{"compound": "Li2CuAs", "space_group": "P6_3/mmc, No. 194", "method": "HSEsol", "calculated band gap [eV]": 0.00}
{"compound": "Mg2HgZnTeS3", "space_group": "Cm", "method": "DFT (PBEsol)", "calculated band gap [eV]": 1.29}
{"compound": "lithium gallium disulfide", "space_group": "I-42d, No. 122", "method": "HISS", "calculated band gap [eV]": 4.77, "observed": "LiGaS2 (orthorhombic Pna21): band gap 4.15 eV (single crystal, optical absorption)"}
{"compound": "SrZn3", "space_group": "R-3m, No. 166", "method": "DFT-LDA", "calculated band gap [eV]": 0.00}
{"compound": "Al4PAs2Sb", "space_group": "I-4, No. 82", "method": "DFT (r2SCAN)", "calculated band gap [eV]": 1.41}
{"compound": "β-Sn", "space_group": "I41/amd", "system": "+3% uniaxial strain along [110]", "method": "r2SCAN-L", "calculated band gap [eV]": 0.00, "observed": "unstrained Sn (I41/amd): band gap 0 eV (a metal, no gap)"}
{"compound": "rock-salt ZrN", "space_group": "Fm-3m", "system": "+1.5% biaxial strain in the (111) plane", "method": "hybrid DFT (HSE06)", "calculated band gap [eV]": 0.00, "observed": "unstrained ZrN (Fm-3m): band gap 0 eV (a metal, no gap)"}
{"compound": "Cd2STe", "space_group": "P-4m2, No. 115", "system": "uniaxial strain ε = +1.2% along [100]", "method": "GLLB-SC", "calculated band gap [eV]": 1.24}
{"compound": "RbKAu2SeS", "space_group": "Amm2, No. 38", "system": "+0.5% (001) biaxial strain", "method": "SCAN+rVV10", "calculated band gap [eV]": 2.16}
{"compound": "KLiGeF6", "space_group": "P312, No. 149", "method": "hybrid DFT (HSE06)", "calculated band gap [eV]": 8.86}
{"compound": "Ti2Co", "space_group": "I4/mmm, No. 139", "method": "hybrid DFT (HSE06)", "calculated band gap [eV]": 0.00, "observed": "Ti2Co (Fd-3m): band gap 0 eV (a metal, no gap)"}
{"compound": "Freon 31", "space_group": "P2_1, No. 4", "system": "under 1 GPa pressure", "method": "r2SCAN+D3(BJ)", "calculated band gap [eV]": 6.62}
{"compound": "BeHgMgTe3", "space_group": "Imm2, No. 44", "method": "DFT (PBEsol)", "calculated band gap [eV]": 1.03}
{"compound": "Pb3Zn2Se5", "space_group": "R3m, No. 160", "system": "+1% (0001) biaxial strain", "method": "DD-RSH-CAM", "calculated band gap [eV]": 1.32}
{"compound": "FrLiHgS2", "space_group": "I-4m2, No. 119", "system": "under +1.5% shear between [110] and [001]", "method": "DFT-LDA", "calculated band gap [eV]": 0.93}
{"compound": "ZrSn2S6", "space_group": "R-3, No. 148", "method": "QSGW", "calculated band gap [eV]": 1.82}